1. monoclinic As2Ga2InSb(010) surface (Cm), 4.2 Å film: DFT (r2SCAN) ionization potential 5.28 eV
2. YInO3 (Pnma), (001) surface, 5.5 Å film: hybrid DFT (HSE06) calculated band gap 3.39 eV [observed: bulk YInO3 (P63cm): band gap 3.8 eV (powder, diffuse reflectance edge)]
3. Nb2Mo (I4/mmm), (001) surface, 9.7 Å film: DFT (r2SCAN) mean distance to the nearest neighbour 2.732 Å, distance between the film's outermost nuclei 7.937 Å, shortest distance between two atoms 2.713 Å
4. monoclinic calcium titanium tungsten oxide CaTi2WO8(100) surface (C2/m), 10.5 Å film: optB86b-vdW electron affinity 5.07 eV